Computed values

[GAM] FeIr4In3 (P4/mmm), +1.2% biaxial strain in the (001) plane (remark: doubtful: it relaxed to a cell whose proportions differ from the given one's by over 8%): net magnetization = 0.59 Bohr magnetons per atom
[HSE06+BSE] CrVO4-type InVO4, (001) biaxial strain, ε = +3%: electron–hole binding energy of the lowest direct excitonic state = 1.200 eV, first bright exciton energy EX = 3.848 eV, BSE refractive index at 589 nm = 2.072
[r²SCAN+D3(BJ)] PNO2F6 (C2/m), +1% biaxial strain in the (001) plane: theoretical Eg (direct) = 3.963 eV
[PET-OMAD-S (machine-learned potential)] Sc3BiS2 (Immm): ΔEf = -1.50 eV per atom
[HSE06] Ti2NbVSi4 (Pmmm), -4.5% biaxial strain in the (010) plane: theoretical band gap = 0.00 eV
[PBEsol] Pt7In (Fm-3m): B0 = 259 GPa
[PBEsol] DyHgPb (F-43m) (remark: without LO-TO splitting): highest optical phonon frequency at Γ = 113 cm⁻¹
[SCAN+rVV10] Cd2Hf3O8 (C2/m) (remark: doubtful: it includes the strain energy of another functional's geometry): ΔEf = -3.03 eV per atom
[mBJ] Na5BiO5 (C2/m): CBM effective mass = 0.85 m_e
[HSE06+D3(BJ)] ordered Ga0.625Al0.375Se0.875S0.125 (P3m1), [11-20]–[0001] shear strain: +1.5%: theoretical Eg (direct) = 1.771 eV
[r²SCAN+D3(BJ)] Sb2Se3 (P-3m1): average volume per atom = 27.5 Å3/atom; vs measured: Sb2Se3 (Pnma): volume = 26.92 Å³/atom (diffraction)
[GFN1-xTB (tight binding)] HfSi5N8 (F-43m): theoretical Eg (direct) = 2.353 eV
[PBEsol] NiCo6In (P4/mmm): B0 = 198 GPa
[PBEsol] UMn2Ge2 (I4/mmm), (001) biaxial strain, ε = +1.2%: N(E) within ~0.2 eV of EF = 1.710 states/eV per atom, spin polarization P close to the Fermi level = 62.51 %, largest local magnetic moment (spin contribution) = 1.793 Bohr magnetons, total energy per atom referenced to zero strain = 3.683 meV atom⁻¹, average in-plane normal stress (+ tensile, − compressive) = 2.809 GPa
[PBEsol] W4CoP (P4/mcc): N(E) within ~0.4 eV of EF = 0.485 states/eV per atom
[PET-OMAD-S (machine-learned potential)] Au2InBS4 (I-4): lowest zone-center optical phonon frequency (negative if imaginary) = -43.04 cm⁻¹
[r2SCAN] VCo2Si3 (R3m), +1.5% uniaxial strain along [0001], other dimensions held: N(E) within ~0.2 eV of EF = 0.379 states/eV per atom
[PET-OMAD-S (machine-learned potential)] Pt3O8 (R-3), (0001) biaxial strain, ε = -1%: total energy per atom referenced to zero strain = 2.078 meV atom⁻¹, average in-plane normal stress (+ tensile, − compressive) = -3.250 GPa
[PET-MAD-S 1.6 (machine-learned potential)] TaIr7 (Fm-3m): ΔEf = -0.32 eV per atom
[LAK] ordered BaMg0.5Hg0.5As2 (I-4m2) (remark: doubtful: it includes the strain energy of another functional's geometry): ΔEf = -0.63 eV per atom
[HSE12] ordered Si0.75Ge0.25C (Cm), Cm-type order, 38% pairs of dissimilar atoms: theoretical band gap = 3.37 eV
[r2SCAN] HfIrFeB2 (I-4m2): ΔEf = -0.54 eV per atom
[PBE] Zr2Mn3Sb4 (P2/m): largest local magnetic moment (spin contribution) = 3.440 Bohr magnetons
[PBEsol] TiSSe, 2D sheet, uniaxially strained in-plane by +2%, normal to a shortest lattice vector: lowest zone-center optical phonon frequency (negative if imaginary) = 139.1 cm⁻¹